compound & space group & functional & volume [Å3/atom] & experimental value \\
\hline
RbCaH3 & Pm-3m & LDA & 17.1 & volume = 18.80 Å³/atom (diffraction) \\